DFT results

Crystal & Symmetry & System & Functional & Remark & Result & expt. \\
\hline
GaAs & - & tungsten-on-gallium substitution (W$_\text{Ga}$), substitution level 1/16 & hybrid DFT (HSE06) & - & theoretical largest energy gap near the Fermi level 0.703 eV; theoretical E$_{LUMO}$ − E$_{HOMO}$ 0.000 eV; net magnetic moment of the simulation cell (spin only) 1 Bohr magnetons; highest spin moment of any atom 0.785 Bohr magnetons & undoped GaAs (zincblende, F-43m): band gap 1.42 eV (300 K, spectroscopic ellipsometry) \\
In$_2$FeSe$_4$ & I$\bar{4}$2m, No. 121 & - & r2SCAN+rVV10 & - & net magnetic moment μ 0.57 Bohr magnetons per atom & - \\
Pd$_7$Rh$_2$ & P$\bar{3}$1m, No. 162 & - & PET-MAD-S 1.6 (machine-learned potential) & - & frequency of the lowest Γ-point optical mode (negative values denote imaginary frequencies) 83.36 1/cm & - \\
Rb2SrZn2Se3S & Cm & - & HLE16 & - & average electron effective mass 0.43 m_0 & - \\
Cu5Sb & C2/m & (010) surface, 5.6 Å film & DFT (r2SCAN) & - & density of states N(E) averaged over approximately E$_F$ ± 0.2 eV 0.306 states/eV per atom & - \\
UCaBa$_2$O$_6$(010) surface & P2$_1$/c, No. 14 & 9.1 Å thick film & DFT (PBEsol) & - & EA 3.34 eV & - \\
Ti$_2$ZrSi$_2$ & P4/mbm, No. 127 & - & DFT (r2SCAN) & - & ρ 4.954 g/cm3; mean distance to the closest neighbouring atom 2.566 Å; cell parameter a 6.934 Å; lattice parameter c 3.391 Å; average bond length from Ti to its 4 closest atoms 2.654 Å; average bond length from Zr to its 4 closest atoms 2.751 Å & - \\
AlPd$_3$ & P4/mbm, No. 127 & gold-on-palladium substitution (Au$_\text{Pd}$) (site 1 of 3), substitution level 1/24 & DFT (PBEsol) & - & energy of substitution 0.05 eV & - \\
ZnCaBa(110) surface & P4/nmm, No. 129 & 8.1 Å thick film & HSE12s & - & vacuum work function 2.61 eV & - \\
CrCu$_2$Na$_2$Te$_4$ & C2/m, No. 12 & - & r2SCAN+rVV10 & - & density of states N(E) averaged over approximately E$_F$ ± 0.2 eV 0.288 states/eV per atom; spin polarization near the Fermi level 6.96 %; highest spin moment of any atom 3.282 Bohr magnetons & - \\
Ta2VW3 & P4/mmm & - & hybrid DFT (HSE06) & - & density of states N(E) averaged over approximately E$_F$ ± 0.2 eV 0.681 states/eV per atom & - \\
Al$_2$Cu$_2$Ag(100) surface & P4/mbm, No. 127 & 10.7 Å thick film & DFT (PBEsol) & - & vacuum work function 4.50 eV & - \\
Zn$_2$Cu$_3$Mg & P6$_3$/mmc, No. 194 & - & DFT (PBEsol) & - & theoretical band gap 0.00 eV & - \\
ordered Ta$_{2.75}$Nb$_{0.25}$Se$_{12}$I & P2, No. 3 & - & hybrid DFT (HSE06) & doubtful: the cells may differ in a second way, such as a distortion that only some of them made, so their differences needn't come from the stated change & theoretical band gap 0.70 eV & - \\
ordered Hf$_{0.5}$Ti$_{0.5}$S$_{0.5}$Se$_{1.5}$ & Pm, No. 6 & - & HISS+SOC & - & theoretical band gap 0.67 eV & - \\
Pt$_7$CaSb$_2$P$_2$ & I4/mmm, No. 139 & lead-on-antimony substitution (Pb$_\text{Sb}$), substitution level 1/4 & r2SCAN+SOC & - & density of states N(E) averaged over approximately E$_F$ ± 0.4 eV 0.355 states/eV per atom & - \\